Computed values

At the PBEsol+D3(BJ) level, Hg2MgTe3 [Imm2] shows a formation energy of -0.27 eV/atom. According to r2SCAN, Cd3SbClI2 [Pm] has a formation energy of -0.69 eV/atom. According to PBEsol, As2Au2GeSn [P1] has a formation energy of -0.06 eV/atom. Experimentally, Ag2GeS4Zn (phase not stated) has a formation enthalpy of -449.2 kJ/mol (298.15 K, from equilibrium with GeS, GeS2 and ZnS, extrapolated from about 500 K, EMF of galvanic cells). At the PET-OMat-S (machine-learned potential) level, stannite-type Ag2GeS4Zn shows a formation energy of -0.37 eV/atom. According to r2SCAN+D3(BJ), Ir3MoRu3Ta [P-6m2] has a formation energy of -0.39 eV/atom. At the rVV10 level, SeTe5W3 [Cm] shows a formation energy of -0.04 eV/atom. At the PBEsol level, BaRh2Zn [R-3m] shows a formation energy of -0.25 eV/atom. According to MACE-MPA-0 (machine-learned potential), K3NaH2O2Cl2 [Pm] has a formation energy of -1.68 eV/atom. At the LDA level, GaIn2Sb3 [P3m1] shows a formation energy of -0.09 eV/atom. At the r2SCAN+rVV10+SOC level, Li2PbGeS4 [I-42m] shows a formation energy of -0.98 eV/atom. According to HSE06, CdTe5 [P2/m] has a formation energy of -0.06 eV/atom. At the LDA level, AgCu3Ir [Cm] (remark: doubtful: it includes the strain energy of another functional's geometry) shows a formation energy of 0.13 eV/atom. According to r2SCAN, LiRbS [P-6m2] has a formation energy of -1.34 eV/atom. At the PET-OMAD-S (machine-learned potential) level, CdGa4Sb4S [R3m] shows a formation energy of -0.22 eV/atom. At the r2SCAN+D4 level, BaSrBiBr [R-3m] shows a formation energy of -1.73 eV/atom. According to SCAN+rVV10, LuInNb2O8 [Cm] (remark: doubtful: it includes the strain energy of another functional's geometry) has a formation energy of -2.98 eV/atom. At the PBEsol level, CMo2Zn [P-6m2] shows a formation energy of 0.02 eV/atom. According to PET-OMAD-S (machine-learned potential), LuN3W [P2_1/m] has a formation energy of -0.89 eV/atom. At the MACE-MPA-0 (machine-learned potential) level, Au5Cu [P4/mmm] shows a formation energy of -0.02 eV/atom. At the r2SCAN level, NaSeTeY [R3m] shows a formation energy of -1.79 eV/atom. According to PET-OMAD-S (machine-learned potential), ordered TiSb0.5P0.5 [P6_3/mmc] has a formation energy of -1.00 eV/atom. At the RPA@r2SCAN level, BFS [Amm2] shows a formation energy of -1.56 eV/atom. According to PBEsol, LuZr3 [Pmm2] has a formation energy of 0.01 eV/atom. At the r2SCAN level, AsCo5 [Cmmm] (remark: doubtful) shows a formation energy of 0.06 eV/atom. In experiments on FePd3 (Pm-3m), the formation enthalpy is -63.99 kJ/mol (high-temperature direct synthesis calorimetry). At the LDA level, FePd3 [I4/mmm] (remark: doubtful: it includes the strain energy of another functional's geometry) shows a formation energy of 0.00 eV/atom. According to PBEsol, Cl2K [I4/mmm] has a formation energy of -1.37 eV/atom. According to r2SCAN+rVV10, Ca4AsSe2Cl [I4/mmm] has a formation energy of -2.16 eV/atom. According to HSE06, InNSc2 [P6_3/mmc] (remark: doubtful: it includes the strain energy of another functional's geometry) has a formation energy of -1.29 eV/atom. At the HSE06 level, AlMo3PdTi3 [R3] shows a formation energy of -0.25 eV/atom. According to r2SCAN, GeSi5 [Cmc2_1] has a formation energy of 0.12 eV/atom. According to PET-OMAD-S+D3(BJ) (machine-learned potential), AlN5Sc2Y2 [R3m] has a formation energy of -1.88 eV/atom. At the rSCAN level, CaIn5Li [P4/mmm] (remark: doubtful: it includes the strain energy of another functional's geometry) shows a formation energy of -0.30 eV/atom.